Computed values

Task: estimate the GGA-PBEsol result for a (001) slab of MnGaGe (manganese gallium germanide) (space group I4/mmm) (5.7 Å thick film).
Answer: specific surface energy 1.31 J/m^2

Task: estimate the r²SCAN-L result for neutral iridium on the ruthenium site in V-Ru-Ir compound VRuIr6 (space group P4/mmm) (supercell of 32 atoms).
Answer: mean density of states in a window of roughly ±0.4 eV centred on E_F 0.926 states/eV per atom

Q: What does rev-vdW-DF2 give for gold replacing copper in Cu-Al compound CuAl5 (space group P-3m1) (site fraction 1/4)?
A: The mean density of states in a window of roughly ±0.4 eV centred on E_F is 0.397 states/eV per atom.

Task: estimate the vdW-DF-C09 result for PbSnSe2 (lead tin selenide) (space group P21/m).
Answer: calculated band gap 0.50 eV

Task: estimate the BEEF-vdW result for MnFe4PtNi4 (space group P4mm).
Answer: mean density of states in a window of roughly ±0.2 eV centred on E_F 0.844 states/eV per atom, spin polarization near E_F -14.82 % and maximum site-projected spin moment 2.683 Bohr magnetons

Task: estimate the HISS result for powellite (CaMoO4).
Answer: calculated lowest direct band-gap energy E_dir 5.795 eV
As measured, CaMoO4 (I41/a) has a band gap of 3.79 eV (tetragonal scheelite, powder, UV-vis diffuse reflectance).

Task: estimate the HSE06 hybrid DFT result for Hf4BN2 (space group Cmcm) (remark: doubtful: the average over energy may be far from the value at the Fermi level itself, and can even change the other way).
Answer: mean density of states in a window of roughly ±0.4 eV centred on E_F 0.259 states/eV per atom

Q: What does HISS give for a (11-20) slab of Y-Ni-Zn-Sn compound YNi4ZnSn2 (space group R-3m) (6.3 Å thick film)?
A: The calculated band gap is 0.00 eV.

Task: estimate the GGA-PBEsol result for a neutral vacant nickel site (site 4 of 4) in Mg-Zr-Ni compound MgZr3Ni8 (space group Cm) (36-atom cell, chemical potentials of the pure elements) (remark: doubtful: it relaxed to a cell whose proportions differ from the given one's by over 8%).
Answer: defect formation energy 2.40 eV

Task: estimate the r²SCAN+rVV10 result for Pt5Ni3Ge7Si (space group Pm).
Answer: mean density of states in a window of roughly ±0.4 eV centred on E_F 0.293 states/eV per atom

Q: What does optB88-vdW give for neutral gallium on the tellurium site in MgGaAlSe3Te (space group P1) (35-atom cell, chemical potentials of the pure elements) (remark: doubtful: it includes the strain energy of another functional's geometry)?
A: The defect formation energy is 2.33 eV.

Task: estimate the GGA-PBEsol result for carbon replacing oxygen in ceria (CeO2) (space group Fm-3m) (site fraction 1/32).
Answer: substitutional energy 8.74 eV

Task: estimate the HSE06 hybrid DFT result for a neutral vacant selenium site (next to 2 Cd and 2 Zn) in CdZn2Se3 (cadmium zinc selenide) (space group I-4m2) (supercell of 30 atoms).
Answer: calculated max. energy gap near E_F 2.096 eV and calculated occupied-unoccupied gap 2.096 eV

Task: estimate the GGA-PBEsol result for a (110) slab of BaAgInP2 (barium silver indium phosphide) (space group C2/m) (8.1 Å thick film).
Answer: specific surface energy 0.60 J/m^2

Q: What does r2SCAN meta-GGA give for the Sc-Pt-In compound ScPt6In (space group P4/mmm)?
A: The V/N is 16.0 Å³ per atom.

Q: What does r2SCAN meta-GGA give for a (110) slab of Mg-Ag-Sn compound Mg4Ag5Sn (space group P4/mmm) (9.6 Å thick film)?
A: The work function φ is 4.10 eV.